Simulation summary

Task: estimate the HSE06 result for HInSe2 (Cc).
Answer: theoretical minimum vertical gap between the valence and conduction bands 2.17 eV and theoretical band gap including spin-orbit coupling 2.12 eV

Task: estimate the r²SCAN+rVV10 result for Lu7Pd6 (Pmm2).
Answer: enthalpy of formation -0.8 eV atom⁻¹

Task: estimate the r2SCAN result for ScZr11N16 (P-4).
Answer: enthalpy of formation -1.7 eV atom⁻¹

Q: What does r2SCAN give for BaCaO4Si (P3)?
A: The shear modulus G is 43 GPa and the E is 111 GPa.

Q: What does HSE06 give for tellurium trioxide (TeO3) (Im-3)?
A: The theoretical band-gap energy is 2.8 eV.
Measurements on TeO3 (VF3-type rhombohedral (phase I, beta-TeO3), R-3c) find a band gap of 3.25 eV (powder).

Task: estimate the r2SCAN result for AcLa7N14Zr6(10-11) surface (R-3).
Answer: surface energy σ 1.1 J/m^2

Q: What does HSE06 give for NdPtSb (F-43m) (remark: 4f levels left out)?
A: The theoretical minimum vertical gap between the valence and conduction bands is 0.88 eV.

Task: estimate the r²SCAN+rVV10 result for NaSe4Ta25Te6 (P4).
Answer: incompressibility 66 GPa

Q: What does r2SCAN give for Cu28O4Si(100) surface (P-43m)?
A: The surface energy σ is 1.2 J/m^2.

Q: What does r2SCAN give for Al4CuTi5(120) surface (P4/m)?
A: The WF is 3.9 eV.

Task: estimate the r²SCAN+rVV10 result for SrSnF4 (P4/nmm).
Answer: incompressibility 37 GPa

Task: estimate the HSE06 result for CuLuSe2 (P3m1).
Answer: theoretical minimum vertical gap between the valence and conduction bands 2.40 eV

Task: estimate the r2SCAN result for Be2GaVN4 (I-42m).
Answer: theoretical band-gap energy 2.5 eV

Q: What does r2SCAN give for Ba3IrO6 (P2_1/c)?
A: The surface energy weighted by Wulff facet area fractions is 0.84 J/m^2, the degree of flatness of the equilibrium particle shape is 1.01, the elongation ratio of the Wulff shape is 1.06, the sphericity Ψ of the equilibrium particle shape is 0.95 and the formation energy of a 5-nanometer particle is -2.115 eV atom⁻¹.

Q: What does r2SCAN give for Cs4Ge10La7Se14Th5 (P1)?
A: The average volume per atom is 32 A^3/atom.

Q: What does r2SCAN give for the (011) surface of LaAl3C3 (Pnma)?
A: The ionization potential is 3.7 eV.